First-principles data

At the DFT-PBEsol level, CuScO2 in P-6m2 shows a cell volume per atom of 12.0 Å^3/atom. When CuScO2 (P63/mmc) is measured, the volume is 12.78 Å³/atom (200 K, diffraction). According to rev-vdW-DF2, Sc3GaGe in Pm-3m has a cell volume per atom of 25.0 Å^3/atom.